In the lab, CsMgCl3 (P63/mmc) shows a band gap of 8.5 eV. We ran r2SCAN+U on hexagonal perovskite caesium magnesium chloride and found that its calculated band gap is 6.1 eV.